Simulation summary

| Compound | Space group | System | observed | Theory | Calculated band gap [eV] |
|---|---|---|---|---|---|
| NaYTe2 | R-3m, #166 | - | - | PBE | 1.21 |
| Na2PdS2 | Cmc21, #36 | - | - | HSE06 | 2.05 |
| ThPt5Sb | R-3m, #166 | - | - | r2SCAN | 0.00 |
| RbVO3 | P21/m, #11 | NM calculation | RbVO3 (Pbcm): band gap = 3.1 eV (powder, 295 K, diffuse reflectance) | r²SCAN+U | 3.45 |
| Cs2LiAlF6 | P4/mmm, #123 | - | - | HSE06 | 8.92 |
| KCoCl3 | P4/mmm, #123 | - | - | HSE06 | 3.91 |
| LiCrTiO4 | Imma, #74 | - | - | HSE06 | 3.45 |
| Sc3NiPd2Ga3 | P-62m, #189 | - | - | r2SCAN | 0.00 |
| Si2O3Cl2 | P321, #150 | - | - | HSE06 | 7.35 |
| sperrylite (PtAs2) | - | - | band gap = 0.5 eV (ceramic, thermal gap, approximate, resistivity vs temperature) | HSE06 | 0.62 |
| Ta3SI7 | Cm, #8 | start: r²SCAN | - | GW (G0W0 from r²SCAN) | 1.24 |
| cubic AgNbO3 | - | - | AgNbO3 (phase not stated): band gap = 2.86 eV | GW (G0W0 from r²SCAN) | 2.72 |
| GaN | P3m1, #156 | - | GaN (wurtzite, P63mc): band gap = 3.5 eV | r²SCANh | 2.48 |
| Bi4O5Se | P2/c, #13 | - | - | HSE06 | 1.48 |
| chalcopyrite AuInTe2 | - | - | - | HSE06 | 0.05 |
| LiNiGa2 | Fm-3m, #225 | - | - | PBE | 0.00 |
| Ba2HgAs2 | Cmc21, #36 | - | - | HSE06 | 0.64 |
| ThZrO4 | C2/c, #15 | - | - | HSE06 | 6.03 |
| LuAuO2 | R-3m | - | - | r²SCAN+rVV10 | 2.69 |
| MgB2C2 | P-3m1, #164 | - | - | r²SCANh | 1.98 |
| perovskite LaScO3 | - | - | band gap = 6.0 eV (onset of optical conductivity) | HSE06 | 5.87 |
| HfZr2Se4S2 | C2/m | - | - | HSE06 | 1.14 |
| CsLiSnAs2 | I-4m2, #119 | - | - | HSE06 | 0.75 |
| MgH2SO4F2 | P21/c, #14 | - | - | DD-r²SCANH | 12.02 |
| CsCaBi | P4/nmm | start: HSE06 | - | GW (G0W0 from HSE06) | 2.16 |
| Sc2O3 | P-3m1 | - | Sc2O3 (Ia-3): band gap = 6.3 eV | HSE06 | 5.15 |
| RbLiCu2S3 | Ama2, #40 | - | - | r2SCAN | 0.00 |
| clinocervantite (SbO2) | - | - | SbO2 (phase not stated): optical gap = 2.95 eV (UV spectroscopy) | HSE06 | 3.51 |
| Li4Mn2ZnGeAs2 | Imm2, #44 | - | - | r2SCAN | 0.00 |
| Rb3Ag3P2 | R-3m | - | - | HSE06 | 2.05 |
| KTlH4 | I41/a, #88 | start: HSE06 | - | GW (G0W0 from HSE06) | 5.51 |
| Ba2HfTcO6 | P4/mmm | - | - | r2SCAN | 1.41 |